Calculated properties

We ran rev-vdW-DF2 on 2H-WSe2 (remark: without LO-TO splitting) and found that its highest phonon wavenumber at q = 0 (without LO–TO splitting) is 300 cm^-1. When it is measured, the highest zone-centre phonon is 310 cm⁻¹ (resonant Raman scattering).
When ordered In0.5Ga0.5P0.5Sb0.5 in No. 25 (biaxial ε∥ = -0.8%, (010) plane) is calculated with PET-MAD-S 1.6 (machine-learned potential) (remark: without LO-TO splitting), the highest phonon wavenumber at q = 0 (without LO–TO splitting) is 308 cm^-1.
When Hf1 N7 Ti6 in No. 12 is calculated with SevenNet-0 (machine-learned potential) (remark: without LO-TO splitting), the highest phonon wavenumber at q = 0 (without LO–TO splitting) is 576 cm^-1.
We ran DFT-PBE on BaCa2PAs in P4mm (remark: without LO-TO splitting) and found that its highest phonon wavenumber at q = 0 (without LO–TO splitting) is 308 cm^-1.
When As1 Ga1 P2 S6 in No. 146 (keeping the GaAsP2Se6 lattice) is calculated with r2SCAN+rVV10 (remark: without LO-TO splitting), the highest phonon wavenumber at q = 0 (without LO–TO splitting) is 548 cm^-1.
We ran PET-OMat-S (machine-learned potential) on Mo3 N2 V1 in No. 12 (remark: without LO-TO splitting) and found that its highest phonon wavenumber at q = 0 (without LO–TO splitting) is 645 cm^-1.
When ordered W0.5Mo0.5Se2 in No. 187 (biaxial ε∥ = -1%, (0001) plane) is calculated with PBE+D3(BJ) (remark: without LO-TO splitting), the highest phonon wavenumber at q = 0 (without LO–TO splitting) is 351 cm^-1.
We ran PW91 on Cd1 Te1 (under uniaxial strain of -0.8% in the [001] direction) (remark: without LO-TO splitting) and found that its highest phonon wavenumber at q = 0 (without LO–TO splitting) is 144 cm^-1. Measurements on unstrained Cd1 Te1 (F-43m) find a highest zone-centre phonon of 141 cm⁻¹ (Raman scattering).
We ran DFT-PBEsol on CdZnTe2 in P3m1 (+1.5% uniaxial strain along [11-20], other dimensions held) (remark: without LO-TO splitting) and found that its highest phonon wavenumber at q = 0 (without LO–TO splitting) is 173 cm^-1.
When ordered ZnSe0.75Te0.25 in No. 8 is calculated with DFT (LDA) (remark: without LO-TO splitting), the highest phonon wavenumber at q = 0 (without LO–TO splitting) is 235 cm^-1.
We ran SevenNet-l3i5 (machine-learned potential) on Al1 V2 Zn1 in No. 123 (remark: without LO-TO splitting) and found that its highest phonon wavenumber at q = 0 (without LO–TO splitting) is 337 cm^-1.
We ran DFT-PBE on body-centered tetragonal ZnO (remark: without LO-TO splitting) and found that its highest phonon wavenumber at q = 0 (without LO–TO splitting) is 550 cm^-1. Experimentally, ZnO (P63mc) has a highest zone-centre phonon of 552 cm⁻¹ (the silent B1 mode, at 10 K, by inelastic neutron scattering, on a single crystal).
We ran SevenNet-l3i5 (machine-learned potential) on C1 Nb1 Si1 W1 in No. 160 (remark: without LO-TO splitting) and found that its highest phonon wavenumber at q = 0 (without LO–TO splitting) is 573 cm^-1.
We ran DFT-PBEsol on As4 Si3 in No. 159 (remark: without LO-TO splitting) and found that its highest phonon wavenumber at q = 0 (without LO–TO splitting) is 417 cm^-1.
When Cd4S3Se in P3m1 is calculated with DFT-PBEsol (remark: without LO-TO splitting), the highest phonon wavenumber at q = 0 (without LO–TO splitting) is 291 cm^-1.
We ran DFT-PBEsol on MgAgAs-type LuNiSb (remark: without LO-TO splitting) and found that its highest phonon wavenumber at q = 0 (without LO–TO splitting) is 196 cm^-1.
We ran MACE-MPA-0 (machine-learned potential) on Ru (ε_biax = -3.6% in the (11-20) plane, all other strains zero) (remark: without LO-TO splitting) and found that its highest phonon wavenumber at q = 0 (without LO–TO splitting) is 307 cm^-1.
We ran BLYP on cuprite-type Ag2O (biaxial ε∥ = -1.5%, (001) plane) (remark: without LO-TO splitting) and found that its highest phonon wavenumber at q = 0 (without LO–TO splitting) is 491 cm^-1. Experiment gives unstrained Ag2O (Pn-3m) a highest zone-centre phonon of 540 cm⁻¹ (powder, 300 K, far-infrared absorption).
When Ga1 In1 N3 Y1 in No. 12 is calculated with MACE-MPA-0 (machine-learned potential) (remark: without LO-TO splitting), the highest phonon wavenumber at q = 0 (without LO–TO splitting) is 613 cm^-1.
We ran SevenNet-l3i5 (machine-learned potential) on ordered PbHf0.5Ti0.5O3 in No. 99 (remark: without LO-TO splitting) and found that its highest phonon wavenumber at q = 0 (without LO–TO splitting) is 739 cm^-1.
When SnGeO4 in Cmmm is calculated with MACE-MPA-0 (machine-learned potential) (remark: without LO-TO splitting), the highest phonon wavenumber at q = 0 (without LO–TO splitting) is 733 cm^-1.
When CsCl-type LiAg in Pm-3m is calculated with MACE-MPA-0 (machine-learned potential) (remark: without LO-TO splitting), the highest phonon wavenumber at q = 0 (without LO–TO splitting) is 298 cm^-1.
We ran MACE-MPA-0 (machine-learned potential) on Al2 Co1 Rh1 in No. 123 (under uniaxial strain of -1.5% in the [100] direction) (remark: without LO-TO splitting) and found that its highest phonon wavenumber at q = 0 (without LO–TO splitting) is 366 cm^-1.
We ran PET-OMat-S (machine-learned potential) on Zn3As2 in P42/nmc (on the lattice of Zn3P2) (remark: without LO-TO splitting) and found that its highest phonon wavenumber at q = 0 (without LO–TO splitting) is 262 cm^-1. When Zn3As2 (P42/nmc) is measured, the highest zone-centre phonon is 254.5 cm⁻¹ (nanostructure, film, 12 K, micro-Raman).